Calculated properties

crystal  space group  case  theory  remark  result  experiment
aluminum tungsten oxide Al₂WO₆  P3̄1m, trigonal  biaxial ε∥ = -3.6%, (0001) plane  DFT-r2SCAN  -  unit-cell parameter a 4.584 Å; unit-cell edge length c 4.394 Å; calculated density 6.932 g/cm³; average nearest-neighbour interatomic distance 1.862 Å; minimum first-shell distance around Al 1.857 Å; first-shell Al bond distance (max.) 1.857 Å  -
ordered BaSe₀.₂₅Te₀.₇₅  Pmmm, orthorhombic  at 3 gigapascals  DFT-r2SCAN  -  unit-cell parameter a 4.786 Å; b-axis lattice constant 6.794 Å; unit-cell edge length c 9.607 Å; calculated density 5.375 g/cm³; average nearest-neighbour interatomic distance 3.356 Å; minimum first-shell distance around Ba 3.304 Å  -
titanium niobium boride TiNb₃B₄  Pmm2, orthorhombic  -  DFT-r2SCAN  -  unit-cell parameter a 3.137 Å; b-axis lattice constant 3.281 Å; unit-cell edge length c 8.708 Å; calculated density 6.853 g/cm³; average nearest-neighbour interatomic distance 2.128 Å  -
VNaOBr₃Cl  P1, triclinic  -  r2SCAN+rVV10  doubtful: two programs disagree under rVV10  unit-cell parameter a 3.830 Å; unit-cell edge length c 6.926 Å  -
Zr4AuAg  P4/mmm  -  DFT-r2SCAN  -  unit-cell parameter a 3.282 Å; unit-cell edge length c 11.82 Å; calculated density 8.733 g/cm³; average nearest-neighbour interatomic distance 3.003 Å  -
CuS  P63mc  +2.4% biaxial strain in the (0001) plane  DFT-r2SCAN  -  unit-cell parameter a 3.723 Å; unit-cell edge length c 23.52 Å; calculated density 4.499 g/cm³; average nearest-neighbour interatomic distance 2.242 Å; minimum first-shell distance around S 2.234 Å; first-shell S bond distance (max.) 2.267 Å  unstrained CuS (P63/mmc): density 4.64 g/cm³ (298 K)
L12 TiPd3  Pm-3m  -  DFT-r2SCAN  -  unit-cell parameter a 3.893 Å; calculated density 10.33 g/cm³; average nearest-neighbour interatomic distance 2.753 Å; minimum first-shell distance around Ti 2.753 Å; first-shell Ti bond distance (max.) 2.753 Å  a = 3.82 Å (diffraction)
ordered Cd₀.₈Hg₀.₂S₀.₂Se₀.₈  R3m, rhombohedral  -  DFT-HSE06  -  unit-cell parameter a 4.313 Å; unit-cell edge length c 52.82 Å; calculated density 5.844 g/cm³; average nearest-neighbour interatomic distance 2.628 Å  -